DFT results

MgZn$_{6}$O$_{7}$ (Imm2), neutral Zn vacancy (VZn) (site 1 of 3), 28-atom cell by r2SCAN → average outward displacement of the defect's nearest neighbors 0.221 angstrom, maximum atomic displacement in the host lattice 0.277 angstrom
Nb$_{3}$CrC$_{4}$ (Pm$\bar{3}$m) by PBEsol → magnetization M 0.23 Bohr magnetons per atom
In$_{2}$Ga$_{2}$As$_{3}$Sb (Fmm2), Sb-site Sn (SnSb), 1 in 4 by SOGGA → substitution energy E$_{sub}$ 0.78 eV
AgInS$_{2}$O$_{8}$ (C2/m) by r2SCAN → G$_{VRH}$ 22.18 GPa, E$_{VRH}$ 56.96 GPa, Poisson's ratio (Voigt–Reuss–Hill average) 0.284, aggregate compressional wave velocity V$_{P}$ 4.155 km s⁻¹, isotropic aggregate V$_{S}$ 2.283 km s⁻¹, Debye temperature derived from elastic moduli 318.3 K
Ti$_{2}$Sn$_{2}$SSe$_{7}$ (P1), neutral Se vacancy (VSe) (site 4 of 5), 36-atom cell by mBEEF → density of electronic states g(E) within roughly 0.4 eV on either side of the Fermi level 0.236 states/eV per atom
Pd4AgSn, (100) film, about 8 Å thick (on the ordered crystal's own axes) by HSE12 (remark: doubtful) → WF 4.43 eV
Hf$_{3}$VS$_{4}$Se$_{4}$ (Pm), isolated sheet, 1 layer by r²SCAN+D3(BJ) → ΔE$_{f}$ -1.42 eV atom⁻¹
Sc$_{3}$RhGaAl$_{2}$Sn$_{2}$ (Amm2) by HSE06 (remark: doubtful: it includes the strain energy of another functional's geometry) → ΔE$_{f}$ -0.81 eV atom⁻¹
tetragonal ScRhPt₂ (P4/mmm, no. 123), neutral V_Sc defect, 32-atom cell, from the pure elements by r2SCAN → E$_{f}$ 5.20 eV
CuCrO4 (C2/c), neutral O vacancy (site 2 of 2), 36-atom cell, from the pure elements by r2SCAN (remark: doubtful: it includes the strain energy of another functional's geometry) → E$_{f}$ 0.90 eV
CaZrO3 (R3c), (11-20) surface, 8.4 Å film by PBEsol → specific surface energy 1.30 J/m²
Pd$_{8}$SnSb$_{2}$ (C2/m) by PET-MAD-S 1.6 (machine-learned potential) → softest optical mode frequency at q = 0 (negative if unstable) 53.57 1/cm
CoPd$_{3}$Ni$_{3}$ (R3m) by MACE-MPA-0 (machine-learned potential) → G$_{VRH}$ 72.48 GPa, E$_{VRH}$ 191.7 GPa, C$_{11}$ 296.2 GPa, C$_{12}$ 134.0 GPa, C$_{13}$ 110.0 GPa, C$_{33}$ 315.5 GPa
wurtzite AlN, N-site Ge (GeN), 1 in 24 by LDA → net magnetic moment of the simulation cell (spin only) 1 μ_B, largest local magnetic moment (spin contribution) 0.501 μ_B
Ti$_{2}$WAl$_{9}$ (Fmmm) by PBEsol → computed electronic band gap 0.00 eV
Fe$_{3}$Co$_{2}$Pt$_{3}$Ni$_{4}$ (Pm), neutral Co vacancy (VCo) (next to 4 Fe, 2 Ni and 6 Pt), 24-atom cell by PBEsol → average outward displacement of the defect's nearest neighbors -0.009 angstrom, maximum atomic displacement in the host lattice 0.065 angstrom
KMo2O2Cl7 (C2/c), F substituting for Cl (site 4 of 4), 1 in 14 by WC → computed energy separation between the highest filled and lowest empty states 0.649 eV
WNiAl (Cmmm), (010) surface, 14.7 Å film by HSE06 → density of electronic states g(E) within roughly 0.2 eV on either side of the Fermi level 0.541 states/eV per atom
TaCo2Ni (I-4m2), (100) surface, 5.4 Å film by HSE06 → computed electronic band gap 0.00 eV
Y6BSe3S2 (C2/m), (010) surface, 5.9 Å film by r2SCAN → average nearest-neighbor distance 2.674 angstrom, film thickness t from the outermost nuclear positions 4.268 angstrom, separation of the closest pair of atoms 2.523 angstrom
LiO (P$\bar{6}$m2) by WC → compression modulus 78 GPa [experiment: LiO (P63/mmc): bulk modulus 94.77 GPa (powder, synchrotron XRD in a diamond anvil cell to 57 GPa)]
Pt$_{3}$Sn$_{4}$ (C2/m), (110) face, 8.0 Å film by HISS → WF 4.76 eV
TiTaIn$_{2}$ (P4/mmm) by PBEsol → compression modulus 131 GPa
Ba$_{2}$Mg$_{6}$Ge$_{3}$ (P31m) by MS-PBEl → density of electronic states g(E) within roughly 0.4 eV on either side of the Fermi level 0.364 states/eV per atom
NbMo (Pm$\bar{3}$m), (110) face, 6.8 Å film by PBEsol → WF 4.64 eV
FeIr$_{4}$ (C2/m), Fe-site Al (AlFe), 1 in 6 by HSE06 (remark: doubtful: it includes the strain energy of another functional's geometry) → substitution energy E$_{sub}$ -1.25 eV
Hf$_{3}$ZrIr$_{4}$Ni$_{4}$ (Cm) by r2SCAN → ΔE$_{f}$ -0.69 eV atom⁻¹
LaPdP (P6$_{3}$/mmc), La-site Ba (BaLa), 1 in 8 by r2SCAN → length of lattice vector a 4.280 angstrom, average distance from the dopant site to its 12 nearest neighbors 3.258 angstrom, relative variation of the volume per atom 1.657 %
Au$_{2}$Cu (Pnma), (100) face, 8.3 Å film by optPBE-vdW → WF 5.03 eV
MnFePt$_{2}$Ni$_{12}$ (P4/mmm), neutral H in an interstitial position (H$_\text{i}$), 32-atom cell by r2SCAN → density of electronic states g(E) within roughly 0.4 eV on either side of the Fermi level 0.924 states/eV per atom, net magnetic moment of the simulation cell (spin only) 31.73 μ_B, largest local magnetic moment (spin contribution) 3.659 μ_B
Y2Sc3In2N7 (R3m), Zr substituting for Sc (site 3 of 3), 1 in 9 by r2SCAN (remark: doubtful) → substitution energy E$_{sub}$ 0.23 eV
chalcopyrite AgGaS2 (I-42d), C substituting for Ga, 1 in 8 by r2SCAN → length of lattice vector a 5.730 angstrom, lattice parameter c 10.15 angstrom, average distance from the dopant site to its 4 nearest neighbors 1.948 angstrom, relative variation of the volume per atom -3.227 %